Computed values

Experimentally, GeS2 (I-42d) has a volume of 22.88 Å³/atom (diffraction). Calculations on GeS2 [P21/m, #11] with r2SCAN+rVV10 yield a mean atomic volume of 22.2 A^3/atom.
With r2SCAN, we obtain for Tl2MgO4 [Fd-3m] a mean atomic volume of 14.0 A^3/atom.
Calculations on ZnCaO2 [R-3m, #166] with HSEsol yield a mean atomic volume of 15.6 A^3/atom.
Calculations on Cs2Ag2PtTe3 [P21/m] with r2SCAN yield a mean atomic volume of 33.1 A^3/atom.
Calculations on Ir6Pd3Cs2Te12 [P-31m, #162] with r2SCAN yield a mean atomic volume of 27.2 A^3/atom.
With HSE06, we obtain for DyLiS2 [R-3m, #166] a mean atomic volume of 20.2 A^3/atom.
With r2SCAN, we obtain for GaPd4Ni2Si5 [Pmn21, #31] a mean atomic volume of 14.0 A^3/atom.
With r2SCAN, we obtain for Ga3Ni2Mn [P-3m1, #164] a mean atomic volume of 12.8 A^3/atom.
With HSE06, we obtain for CaSrBa2NaB3N6 [C2/m, #12] a mean atomic volume of 16.1 A^3/atom.
As measured, In2CaP2 (P63/mmc) has a volume of 24.39 Å³/atom (90 K, diffraction). Calculations on In2CaP2 [P-6m2, #187] with HSE06+D3 yield a mean atomic volume of 23.8 A^3/atom.
Calculations on Hf4Zn5Mg3O16 [P2, #3] with revTPSS yield a mean atomic volume of 11.8 A^3/atom.
Calculations on Co2Sb3As [P21] with r2SCAN+rVV10 yield a mean atomic volume of 18.6 A^3/atom.
With r2SCAN, we obtain for ordered AlSb0.5P0.5 [I-42d, #122] a mean atomic volume of 24.6 A^3/atom.
Calculations on Ca2SiS4 [P21, #4] with r2SCAN yield a mean atomic volume of 22.4 A^3/atom.
With r2SCAN, we obtain for Mo2AgO6 [Pm, #6] a mean atomic volume of 13.8 A^3/atom.
With r2SCAN+rVV10, we obtain for PtBiI [P4/nmm, #129] a mean atomic volume of 28.3 A^3/atom.
With r2SCAN, we obtain for GaInPd10As2 [P4/mmm, #123] a mean atomic volume of 15.8 A^3/atom.
With r2SCAN, we obtain for Zn2PbBa4Ge3O14 [P21, #4] a mean atomic volume of 16.8 A^3/atom.
With r2SCAN, we obtain for Ti7Pt2C6 [P-3m1] a mean atomic volume of 11.3 A^3/atom.
With r2SCAN, we obtain for Zn2As2O7 [C2/c] a mean atomic volume of 12.4 A^3/atom.
With r2SCAN, we obtain for FeCo2Si [Cmcm, #63] (no spin) a mean atomic volume of 10.2 A^3/atom.
Calculations on Be2Cd2TeSe3 [C2, #5] with r2SCAN+rVV10 yield a mean atomic volume of 23.3 A^3/atom.
With r2SCAN, we obtain for V8TaSn2GdO28 [P21, #4] a mean atomic volume of 17.1 A^3/atom.
Calculations on Li3Sn [Fm-3m] with r2SCAN yield a mean atomic volume of 17.7 A^3/atom.
Calculations on NiGe2O6 [P42/mnm, #136] with r2SCAN yield a mean atomic volume of 9.1 A^3/atom.
Calculations on Ti35PtN36 [P4/mmm, #123] with r2SCAN yield a mean atomic volume of 9.5 A^3/atom.
With r2SCAN, we obtain for Ta2Fe3Si [P63/mmc] a mean atomic volume of 13.2 A^3/atom.
With r2SCAN, we obtain for PdMg2Li [Fm-3m, #225] a mean atomic volume of 16.8 A^3/atom.
Calculations on Sr2NaAsF10 [Cmcm, #63] with r2SCAN yield a mean atomic volume of 12.7 A^3/atom.
With r2SCAN, we obtain for SnPtSb [P213, #198] a mean atomic volume of 23.2 A^3/atom.
Calculations on Ta3O6N [Pa-3, #205] with HSE06 yield a mean atomic volume of 18.7 A^3/atom.
Calculations on Ta3Hf2Si4 [Pnma, #62] with r2SCAN yield a mean atomic volume of 16.2 A^3/atom.